{"compound": "orthorhombic Ag₃Sn(100) surface", "system": "12.2 Å film", "method": "PBE+D3(BJ)", "mean density of states in a window of roughly ±0.2 eV centred on E_F [states/eV per atom]": 0.288}
{"compound": "L12 NbCo3", "space_group": "Pm-3m", "system": "(111) surface, 8.3 Å film", "method": "DFT-PBEsol", "mean density of states in a window of roughly ±0.2 eV centred on E_F [states/eV per atom]": 1.610}
{"compound": "IrCu(112̄0) surface", "space_group": "No. 187", "system": "6.6 Å film", "method": "DFT (LDA)", "mean density of states in a window of roughly ±0.2 eV centred on E_F [states/eV per atom]": 1.256}
{"compound": "NbWSi₄(100) surface", "space_group": "No. 12", "system": "4.0 Å film", "method": "rSCAN", "mean density of states in a window of roughly ±0.2 eV centred on E_F [states/eV per atom]": 0.804}
{"compound": "AuAg(112̄0) surface", "space_group": "No. 166", "system": "5.8 Å film", "method": "DFT-PBE", "mean density of states in a window of roughly ±0.2 eV centred on E_F [states/eV per atom]": 0.292}
{"compound": "Nb", "space_group": "Im-3m", "system": "(110) surface, 13.8 Å film", "method": "DFT-PBE", "mean density of states in a window of roughly ±0.2 eV centred on E_F [states/eV per atom]": 1.338}
{"compound": "FeB-type TiSi", "method": "DFT-PBEsol", "mean density of states in a window of roughly ±0.2 eV centred on E_F [states/eV per atom]": 0.288}
{"compound": "θ-Al₂Cu", "method": "DFT-PBE", "mean density of states in a window of roughly ±0.2 eV centred on E_F [states/eV per atom]": 0.338}
{"compound": "CoP", "space_group": "No. 62", "method": "DFT-PBEsol", "mean density of states in a window of roughly ±0.2 eV centred on E_F [states/eV per atom]": 0.512}
{"compound": "FeB-type HfSi(010) surface", "system": "9.4 Å film", "method": "DFT-PBEsol", "remark": "doubtful", "mean density of states in a window of roughly ±0.2 eV centred on E_F [states/eV per atom]": 0.337}
{"compound": "Ti4Al2CN", "space_group": "P-3m1", "system": "(10-10) surface, 5.2 Å film", "method": "DFT (LDA)", "mean density of states in a window of roughly ±0.2 eV centred on E_F [states/eV per atom]": 0.825}
{"compound": "HfMoAs2", "space_group": "Imm2", "system": "(010) surface, 5.3 Å film", "method": "DFT-PBEsol", "mean density of states in a window of roughly ±0.2 eV centred on E_F [states/eV per atom]": 0.831}
{"compound": "PdAu₃(100) surface", "space_group": "No. 139", "system": "8.1 Å film", "method": "LDA (VWN)", "mean density of states in a window of roughly ±0.2 eV centred on E_F [states/eV per atom]": 0.357}
{"compound": "ZrTiN₂(110) surface", "space_group": "No. 123", "system": "8.9 Å film", "method": "DFT-PBE", "mean density of states in a window of roughly ±0.2 eV centred on E_F [states/eV per atom]": 0.501}
{"compound": "HfN", "space_group": "No. 194", "method": "WC", "mean density of states in a window of roughly ±0.2 eV centred on E_F [states/eV per atom]": 0.254}
{"compound": "SiO₂", "system": "(110) surface slab, about 12 Å thick, with Se for the outermost O", "method": "DFT (r2SCAN)", "remark": "doubtful", "mean density of states in a window of roughly ±0.2 eV centred on E_F [states/eV per atom]": 0.091}
{"compound": "hexagonal close-packed Pb(0001) surface", "system": "8.8 Å film", "method": "DFT-PBE", "mean density of states in a window of roughly ±0.2 eV centred on E_F [states/eV per atom]": 0.953}
{"compound": "NbMo₅(010) surface", "space_group": "No. 65", "system": "8.9 Å film", "method": "DFT-PBEsol", "mean density of states in a window of roughly ±0.2 eV centred on E_F [states/eV per atom]": 0.871}
{"compound": "CoWP(001) surface", "space_group": "No. 62", "system": "10.0 Å film", "method": "revPBE", "mean density of states in a window of roughly ±0.2 eV centred on E_F [states/eV per atom]": 0.640}
{"compound": "alpha-YC₂(100) surface", "system": "3.6 Å film", "method": "DFT-PBEsol", "remark": "doubtful", "mean density of states in a window of roughly ±0.2 eV centred on E_F [states/eV per atom]": 0.325}
{"compound": "L10 NiFe", "method": "WC", "mean density of states in a window of roughly ±0.2 eV centred on E_F [states/eV per atom]": 0.631, "mean carrier speed at the Fermi energy [10⁵ m/s]": 4.495, "spin polarisation of the electronic states near the Fermi level [%]": -24.56, "maximum atom-resolved spin moment [Bohr magnetons]": 2.517, "experimental value": "NiFe (alloy, Fm-3m): ordered moment 2.6 μB (for Fe, neutron diffuse scattering)"}
{"compound": "TiCuSb", "space_group": "P63/mmc", "method": "DFT-PBEsol", "mean density of states in a window of roughly ±0.2 eV centred on E_F [states/eV per atom]": 1.157}
{"compound": "ZrSnS2Se2", "space_group": "Pm", "system": "sheet, 2 layers", "method": "DFT (LDA)", "mean density of states in a window of roughly ±0.2 eV centred on E_F [states/eV per atom]": 0.193}
{"compound": "TiSn₂S₄Se₂", "space_group": "No. 12", "system": "freestanding sheet, 1 layer", "method": "PBE+D3(BJ)", "mean density of states in a window of roughly ±0.2 eV centred on E_F [states/eV per atom]": 0.163}